[GGA-PBE] Mn2Co2N in Cmmm, +1.5% uniaxial strain along [100] (remark: doubtful): spin polarisation in the vicinity of the Fermi level = 25.55 %
[WC] LiCo6B4 in P-6m2, on the lattice of LiCo6P4: spin polarisation in the vicinity of the Fermi level = -57.71 %, highest spin magnetic moment among all atomic sites = 1.229 Bohr magnetons
[LDA] Mn3Co6Ga2Sn in P-3m1, trigonal (remark: doubtful: the average over energy may be far from the value at the Fermi level itself, and can even change the other way): spin polarisation in the vicinity of the Fermi level = 49.20 %
[GGA-PBE] NdFeAuSi3 in P-6m2: spin polarisation in the vicinity of the Fermi level = 66.79 %, highest spin magnetic moment among all atomic sites = 3.065 Bohr magnetons
[r²SCAN] H2CoO2 in P-3m1, trigonal, -1% (0001) biaxial strain: spin polarisation in the vicinity of the Fermi level = -100 %, highest spin magnetic moment among all atomic sites = 2.704 Bohr magnetons
[PW91] vanadium diselenide, atomically thin sheet: spin polarisation in the vicinity of the Fermi level = -13.64 %
[GGA-PBEsol] strontium copper tellurate in I4/mmm, tetragonal, keeping the Ba2CuTeO6 lattice (remark: doubtful): spin polarisation in the vicinity of the Fermi level = -30.95 %
[GGA-PBEsol] TiCr3O6 in R3, +2% uniaxial strain along [1-100], other dimensions held: spin polarisation in the vicinity of the Fermi level = -99.48 %, highest spin magnetic moment among all atomic sites = 2.221 Bohr magnetons, total energy per atom referenced to zero strain = 3.521 meV atom⁻¹, longitudinal stress in uniaxial tension (+) or compression (−) = 5.907 GPa
[GGA-PBEsol] InGa2TiSb4 in Pmm2: spin polarisation in the vicinity of the Fermi level = 85.76 %, highest spin magnetic moment among all atomic sites = 0.725 Bohr magnetons
[GGA-PBE] Ba2FeSnO6 in Cmmm (remark: doubtful): spin polarisation in the vicinity of the Fermi level = -7.87 %
[LDA] cubic SrVO3, -1% (110) biaxial strain (remark: doubtful): spin polarisation in the vicinity of the Fermi level = 7.30 %, highest spin magnetic moment among all atomic sites = 0.197 Bohr magnetons
[rev-vdW-DF2] BiMnO3 in R3c: spin polarisation in the vicinity of the Fermi level = 97.39 %, highest spin magnetic moment among all atomic sites = 3.638 Bohr magnetons, E − E(R3m) = -30.21 meV atom⁻¹; vs measured: BiMnO3 (monoclinic perovskite, C2): ordered moment = 3.2 μB (for Mn, 20 K, neutron powder diffraction)
[LDA] Fe4Co3Pd in P4/mmm, tetragonal, P4/mmm site ordering, fraction of unlike pairs = 33%: spin polarisation in the vicinity of the Fermi level = -58.69 %, highest spin magnetic moment among all atomic sites = 2.603 Bohr magnetons, total energy with respect to the Im-3m-ordered phase = -41.64 meV atom⁻¹
[LDA] Fe5Co3Ni2 in P4/mmm, tetragonal: spin polarisation in the vicinity of the Fermi level = -64.59 %, highest spin magnetic moment among all atomic sites = 2.563 Bohr magnetons
[GGA-PBEsol] Ba2Mn3As2O2 in I-4m2, tetragonal, ε = -3% along [110], all other strain components zero (remark: doubtful): spin polarisation in the vicinity of the Fermi level = -41.02 %
[GGA-PBE] MnGaGe in P4/nmm, tetragonal, -1% (100) biaxial strain (remark: doubtful): spin polarisation in the vicinity of the Fermi level = -40.28 %
[r²SCAN] VNbS4 in P-6m2, hexagonal (remark: doubtful): spin polarisation in the vicinity of the Fermi level = 10.10 %
[PW91] L12 MnPt3: spin polarisation in the vicinity of the Fermi level = 26.85 %, highest spin magnetic moment among all atomic sites = 3.767 Bohr magnetons; vs measured: ordered moment = 3.6 μB (for Mn, 77 K, neutron diffraction with magnetization)
[r²SCAN] Hf3VN4 in Pm-3m, cubic, keeping the Hf3TiN4 lattice: spin polarisation in the vicinity of the Fermi level = -2.98 %
[GGA-PBE] TaCrN2 in Pmm2, orthorhombic, keeping the TaWN2 lattice (remark: doubtful): spin polarisation in the vicinity of the Fermi level = 67.08 %
[GGA-PBE] SbVSe4, atomically thin sheet, uniaxial strain εyy = +0.8%, y in-plane and ⊥ shortest lattice vector (remark: doubtful): spin polarisation in the vicinity of the Fermi level = 37.08 %
[LDA] Ba3Ru2O7 in I4/mmm, tetragonal, ε_[001] = +2%, uniaxial: spin polarisation in the vicinity of the Fermi level = -0.29 %
[GGA-PBEsol] Li8VO6 in R-3 (remark: doubtful): spin polarisation in the vicinity of the Fermi level = 99.64 %
[GGA-PBEsol] B2 HfCo in Pm-3m, cubic (remark: doubtful): spin polarisation in the vicinity of the Fermi level = -9.62 %